Computed values

formula	space group	functional	remark	highest phonon wavenumber at q = 0 (without LO–TO splitting) [1/cm]	experiment
zinc-blende BP	F-43m	revPBE	without LO-TO splitting	814	highest zone-centre phonon 794 cm⁻¹ (zinc blende, 300 K, Raman scattering)